HSE run on rhombohedral Al6Si5 in R-3c, No. 167, 5 GPa finished: directional harmonic mean hole mass ⟨1/m_h*⟩⁻¹ = 0.354 m_0
MACE-MPA-0+D3(BJ) (machine-learned potential) run on trigonal Hf3ZrS2Se6 in P3m1, No. 156 finished: elastic tensor component C44 = 10.09 GPa, Poisson's ratio (Hill) = 0.211
r²SCAN run on In3AlSbP2As in Ima2, +2% biaxial strain in the (001) plane finished: E_strained − E_unstrained = 5.694 meV atom⁻¹, average in-plane stress (σ_xx + σ_yy)/2 (tensile > 0) = 1.656 GPa
PBEsol+D3 run on tetragonal CaC2 in I4/mmm, No. 139 (remark: doubtful: it includes the strain energy of another functional's geometry) finished: formation energy from the elements = 0.08 eV atom⁻¹; vs lab value: formation enthalpy = -59.8 kJ/mol (C11, 298 K)
HSE run on tetragonal HfSnO4 in P-4m2, No. 115 finished: calculated E_g^dir = 3.482 eV
HSE run on cubic Rb2AgAsF6 in Fm-3m, No. 225 finished: calculated bandgap = 3.74 eV
GGA-PBEsol run on cubic ZnCuAl4O8 in F-43m, No. 216, 8 GPa finished: average DOS within approximately ±0.4 eV of the Fermi level = 0.242 states/eV per atom, spin polarization around the Fermi energy = -78.14 %, max. atomic spin moment m_s = 0.606 μ_B
GFN1-xTB (tight binding) run on In5BP2As4 in P4mm finished: mean atomic volume = 18.9 A^3/atom
PET-MAD-S 1.6+D3(BJ) (machine-learned potential) run on Rb2LiPF6 in Fm-3m finished: bulk modulus B_0 = 48 GPa
vdW-DF run on orthorhombic Mg2Zn5O7 in Imm2, No. 44, ordering with Imm2 symmetry, 29% of pairs unlike finished: formation energy from the elements = -2.13 eV atom⁻¹
MACE-MPA-0 (machine-learned potential) run on orthorhombic Sc3Se2S in Immm, No. 71 finished: mean atomic volume = 19.6 A^3/atom
DD-r2SCANH run on triclinic C4H10Se in P1, No. 1, at the lattice parameters of C4H10S finished: calculated bandgap = 6.13 eV
r²SCAN run on NiAs-type ScTe in P63/mmc, No. 194, -0.8% strain applied along the [11-20] axis finished: density = 5.585 g cm⁻³, ⟨d_NN⟩ = 2.948 Å, minimum first-shell coordination distance d_min of Sc = 2.948 Å, distance from Sc to its farthest first-shell neighbor = 2.953 Å, average strain perpendicular to the loading direction = 0.233 %; vs lab value: unstrained ScTe (hexagonal, P63/mmc): density = 5.65 g/cm³ (298 K)
HSE run on tetragonal AgBGeSe4 in I-4, No. 82 finished: calculated bandgap = 2.36 eV
GGA-PBEsol run on tetragonal Pr2Fe2O3Se2 in I4/mmm, No. 139, -3% (001) biaxial strain finished: mean atomic volume = 14.9 A^3/atom
PET-OMat-S (machine-learned potential) run on Mg2HgZnS4 in Cm, -3% biaxial strain in the (010) plane finished: E_strained − E_unstrained = 12.32 meV atom⁻¹, average in-plane stress (σ_xx + σ_yy)/2 (tensile > 0) = -2.788 GPa
GFN1-xTB (tight binding) run on rhombohedral B2PAs in R3m, No. 160, +1.2% (10-10) biaxial strain finished: directional harmonic mean hole mass ⟨1/m_h*⟩⁻¹ = 0.226 m_0, E_strained − E_unstrained = 4.233 meV atom⁻¹, average in-plane stress (σ_xx + σ_yy)/2 (tensile > 0) = 4.422 GPa
optPBE-vdW run on Pt2NiAl3 in P4/mmm finished: formation energy from the elements = -0.83 eV atom⁻¹
vdW-DF run on monoclinic Zr8Co2N in C2/m, No. 12, -2.4% strain applied along the [010] axis (remark: doubtful: the average over energy may be far from the value at the Fermi level itself, and can even change the other way) finished: average DOS within approximately ±0.4 eV of the Fermi level = 0.944 states/eV per atom
GGA-PBEsol run on tetragonal Pt7Co in I4/mmm, No. 139 (remark: not the ground state) finished: average DOS within approximately ±0.4 eV of the Fermi level = 1.458 states/eV per atom, max. atomic spin moment m_s = 2.036 μ_B
MACE-MPA-0+D3(BJ) (machine-learned potential) run on triclinic C6H12Bi2O8 in P-1, No. 2 (remark: doubtful: it relaxed to a cell whose proportions differ from the given one's by over 8%) finished: bulk modulus B_0 = 14 GPa
LDA run on rhombohedral LaFeO3 in R-3c, +2% uniaxial strain along [11-20], other dimensions held (remark: doubtful: the cells may differ in a second way, such as a distortion that only some of them made, so their differences needn't come from the stated change) finished: magnetic moment per atom = 0.80 Bohr magnetons per atom; vs lab value: unstrained LaFeO3 (orthorhombic perovskite, Pnma): saturation moment per atom = 0.0088 μB (single crystal, in a saturating field, weak ferromagnetic moment of canted antiferromagnet, bulk)
PET-OMat-S (machine-learned potential) run on orthorhombic Ru6Pd5Ni in Immm, No. 71 finished: lowest optical-branch frequency at the BZ center (negative for an imaginary mode) = 79.98 cm^-1
WC run on hexagonal Na3Ba3As2Bi in P-62m, No. 189, 3 GPa finished: mean atomic volume = 29.0 A^3/atom
HSE run on trigonal InYAl2N4 in P3m1, No. 156, +3% (0001) biaxial strain finished: calculated bandgap = 2.40 eV
r2SCAN50 run on orthorhombic Fr8ZrTiTe8 in Amm2, No. 38 finished: calculated bandgap = 4.71 eV
PBEsol+DMFT run on monoclinic BaLaFeAsO6 in Cm, No. 8 finished: highest long-lived on-site d-electron moment in the paramagnetic (PM) phase = 3.803 μ_B, instantaneous d-shell moment (maximum over sites) = 3.831 μ_B
r2SCAN+D3(BJ)-ATM run on monoclinic C6H6N2OS2 in P21, No. 4, 2 GPa finished: mean atomic volume = 10.2 A^3/atom; vs lab value: C6H6N2OS2 (P21) at ambient pressure: volume = 11.79 Å³/atom (203 K, diffraction)
GGA-PBEsol run on tetragonal Sc5Co4Sn in P4/mmm, No. 123 finished: mean atomic volume = 16.0 A^3/atom
r²SCAN run on rhombohedral Ta6Pd7 in R-3m, No. 166, at the lattice parameters of Ta6Ni7 finished: ⟨d_NN⟩ = 2.513 Å, average distance from the Pd site to the atoms in its nearest-neighbour shell = 2.620 Å
HSE run on cubic Pb2HfSnO6 in Fm-3m, No. 225 finished: effective mass of electrons = 0.29 m_0
GGA-PBEsol run on Pd4Zn5 in I4/mmm finished: average DOS within approximately ±0.2 eV of the Fermi level = 0.353 states/eV per atom